First-principles data

| crystal | space group | case | functional | remark | result | experimental value |
|---|---|---|---|---|---|---|
| La4Au2Zn3Ag3 | Fmm2 | - | GGA-PBEsol | - | density of states within about 0.4 eV of the Fermi level 0.721 states/eV per atom; highest zone-centre vibration of the computed cell 176.8 cm⁻¹ | - |
| ordered Mg2.5Cd0.5Pt2Au | I4/mmm, No. 139 | at 5 GPa | r2SCAN+rVV10 | - | density of states within about 0.4 eV of the Fermi level 0.226 states/eV per atom | - |
| Al6Ga4TaZr | I-42m, No. 121 | - | mBEEF | doubtful: the cell isn't fully relaxed | density of states within about 0.4 eV of the Fermi level 0.389 states/eV per atom; energy of mixing from TaGa2Al3 and ZrGa2Al3 in the P-4m2 structure 6.073 meV/atom | - |
| spinel V2MgO4 | - | -0.8% uniaxial strain along [001] | GGA-PBEsol | not the ground state | density of states within about 0.4 eV of the Fermi level 0.645 states/eV per atom; spin polarisation near the Fermi level 72.70 %; largest spin moment on one atom 1.500 μB; energy relative to the unstrained cell 0.179 meV/atom; uniaxial stress, positive in tension -0.573 GPa | V2MgO4 (Fd-3m): ordered moment 0.47 μB (for V, the component along c, at a low temperature, by neutron diffraction, on a single crystal) |
| BiSc4Sb3S4 | I4mm, No. 107 | - | optB88-vdW | - | density of states within about 0.4 eV of the Fermi level 0.453 states/eV per atom | - |
| Co2VNbTi8 | I4/mmm, No. 139 | - | MS-B86bl | - | density of states within about 0.4 eV of the Fermi level 1.502 states/eV per atom | - |
| ordered Cd2SnSe0.5Te2.5 | P3m1, No. 156 | - | rSCAN | - | density of states within about 0.4 eV of the Fermi level 0.159 states/eV per atom | - |
| Pt3RhB4 | C222, No. 21 | - | r2SCAN+SOC | - | density of states within about 0.4 eV of the Fermi level 0.235 states/eV per atom | - |